Calculated properties

* B2 HfCo(110) [Pm3̄m], 8.9 Å thick film: PBE (remark: doubtful) net magnetic moment 0.11 μB/atom
* tetragonal BaMnAu₂(110) [P4/mmm], 9.7 Å thick film: RPBE net magnetic moment 1.14 μB/atom
* FeRu₃, (0001)-oriented slab, approximately 8 Å thick, with Pd on the outermost Fe sites: PBE net magnetic moment 0.10 μB/atom
* monoclinic Mn₃Co₂Ni₇ [P2/m]: r2SCAN net magnetic moment 1.62 μB/atom
* RuNi, (100)-oriented slab, roughly 8 Å in thickness, a {111} face of the cubic parent, outermost nickel substituted with cobalt: LDA (remark: doubtful) net magnetic moment 0.36 μB/atom
* monoclinic CoFe [C2/m]: PBE net magnetic moment 2.19 μB/atom; vs expt.: CoFe (Pm-3m): saturation moment per atom = 2.5 μB (0 K)
* Heusler FeCo₂In(110) [Fm3̄m], 8.3 Å thick film: RPBE net magnetic moment 1.31 μB/atom
* CdI2-type VTe₂, 2D sheet, 3 monolayers: PBE+D3(BJ) net magnetic moment 0.23 μB/atom
* Hf2MnAs2 [Cm]: LDA net magnetic moment 0.42 μB/atom
* CdCl2-type CoCl₂, 2D sheet, 5 monolayers: r2SCAN+rVV10 net magnetic moment 1.00 μB/atom
* orthorhombic CrGeTe₂ [Pnnm]: PBE net magnetic moment 1.00 μB/atom
* FeNi2 [P2/m], (001) surface, 12.1 Å film: r2SCAN net magnetic moment 1.46 μB/atom
* hexagonal FeSe(112̄0) [P6₃/mmc], 7.4 Å thick film: PBEsol (remark: doubtful) net magnetic moment 0.48 μB/atom
* monoclinic ordered FePS₁.₅Se₁.₅ [Cm], 2D sheet, 2 monolayers: LDA net magnetic moment 0.77 μB/atom
* tetragonal Na₂Li₄MnCl₈ [I4/mmm]: LDA net magnetic moment 0.33 μB/atom
* hexagonal MgMn₆Sn₃Ge₃ [P6̄m2]: r2SCAN+rVV10 net magnetic moment 1.23 μB/atom
* cubic MoNiSi(110) [F4̄3m], 7.9 Å thick film: PBE net magnetic moment 0.20 μB/atom
* orthorhombic CrOCl [Pmmn], 2D sheet, 3 monolayers: HSEsol net magnetic moment 1.00 μB/atom
* L11 CoPt(112̄0) [R3̄m], 5.4 Å thick film: PBE net magnetic moment 1.15 μB/atom
* CoAl, (110) film, about 8 Å thick, with Ru for the outermost Al: PBE net magnetic moment 0.73 μB/atom
* LaMn2Si2 [I4/mmm]: PBE net magnetic moment 0.72 μB/atom; vs expt.: net moment = 0.688 μB/atom (give or take 0.08, the ferromagnetic component of a canted order, at 3 K, by neutron diffraction, on a powder)
* tetragonal Co₂B(101) [I4/mcm], 6.5 Å thick film: PBE net magnetic moment 0.78 μB/atom
* Heusler Co₂MnGa [Fm3̄m]: PBEsol net magnetic moment 1.03 μB/atom; vs expt.: saturation moment per atom = 1.012 μB (L21 full Heusler (Cu2MnAl type), magnetometry)
* tetragonal CeFeSi(100) [P4/nmm], 6.0 Å thick film: PBEsol net magnetic moment 0.00 μB/atom
* orthorhombic AlRhCo₂(110) [Pmmm], 6.3 Å thick film: PBEsol net magnetic moment 0.82 μB/atom
* monoclinic FeCo₄(100) [C2/m], 3.6 Å thick film: PBEsol net magnetic moment 1.94 μB/atom
* cubic MnFe₂O₄ [Fd3̄m]: PBE net magnetic moment 1.00 μB/atom; vs expt.: saturation moment per atom = 0.714 μB (extrapolated to 0 K)
* tetragonal Fe₂PtNi₃(110) [P4/mmm], 5.4 Å thick film: PBEsol net magnetic moment 1.36 μB/atom
* Fe [Im-3m], (110) surface, 13.6 Å film: PBEsol net magnetic moment 2.17 μB/atom
* cubic K₂CrF₆: LAK net magnetic moment 0.22 μB/atom
* cubic Cs₂TlFeF₆(110) [Fm3̄m], 9.9 Å thick film: PBE net magnetic moment 0.50 μB/atom
* monoclinic Mn₃VIn₂B₄ [Cm]: PBEsol net magnetic moment 0.17 μB/atom